First-principles data

[DFT (PBE)] Rb2Te (dirubidium telluride) (P63/mmc), under 4.5 GPa pressure: effective mass of electrons = 0.27 m0
[hybrid DFT (HSE06)] Zn2PbGeO6 (R3), on the lattice of Zn2SnGeO6: calculated smallest valence-to-conduction band gap at the same k-point = 2.177 eV
[EAM (force field)] intermetallic Co2CuAl2 (R-3m), -3.6% isotropic strain within the (0001) plane: E_strained − E_unstrained = 19.76 meV atom⁻¹, mean in-plane normal stress in the tension-positive convention = -7.244 GPa
[DFT (PBEsol)] Na2LiSbO4 (P-6m2), -0.5% biaxial strain in the (0001) plane: a = 3.584 Å, unit cell dimension c = 9.272 Å, ρ_calc = 3.843 g/cm^3, average nearest-neighbor distance = 2.062 Å, minimum first-shell distance around Sb = 1.870 Å, longest Sb bond length in the first coordination shell = 2.069 Å
[PET-OMAD-S (machine-learned potential)] LuTaO4 (lutetium orthotantalate) (P2/c), +1.5% isotropic strain within the (001) plane: atomic volume = 13 A^3/atom [lab value: unstrained LuTaO4 (P2/c): volume 11.92 Å³/atom (diffraction)]
[PBE+D3(BJ)] WAs2 (I4/mmm) (remark: doubtful: it relaxed to a cell whose proportions differ from the given one's by over 8%): atomic volume = 17 A^3/atom
[DFT (PBE)] BaSi (Cmcm) (remark: without LO-TO splitting): ω_max(Γ) = 321 cm-1
[DFT (PBE)] ZrTiSn2S8, sheet, +1% biaxial strain in its plane: conduction band minimum below the vacuum level = 6.3 eV
[MACE-MPA-0 (machine-learned potential)] Ga5AlN4P2 (Cm), -1% biaxial strain in the (001) plane: atomic volume = 14 A^3/atom
[DFT (PBEsol)] MoS2 (moly disulfide), 2D sheet: highest Γ-point phonon frequency of the simulation cell = 461.7 cm-1
[DFT (PBEsol)] silver gold nitride AgAu2N (P4/mmm), +1% isotropic strain within the (001) plane: atomic volume = 19 A^3/atom
[DFT (PBEsol)] Hf2N2Se (P-3m1): calculated bandgap energy = 0.5 eV
[DFT (PBEsol)] In2GaAl2Sb5 (Cm), -1.5% biaxial strain in the (001) plane: harmonic mean of the directional hole effective masses = 0.085 m0, E_strained − E_unstrained = 4.226 meV atom⁻¹, mean in-plane normal stress in the tension-positive convention = -1.327 GPa
[HSE06@PBE] t-zirconium(IV) oxide, -1% uniaxial deformation along [110]: calculated bandgap energy = 6.1 eV [lab value: unstrained ZrO2 (tetragonal, P42/nmc): band gap 5.8 eV]
[DFT (PBE)] CsK4 (C2/m): atomic volume = 82 A^3/atom
[revTPSS] GaS (gallium monosulfide), 2D sheet: effective mass of electrons = 0.55 m0